First-principles data

crystal  system  functional  V/N [Å^3/atom]  measured
zinc-blende indium(III) phosphide  +1.5% (001) biaxial strain  CHGNet 0.3.0 (machine-learned potential)  26.6  unstrained InP (F-43m): volume = 25.41 Å³/atom (diffraction)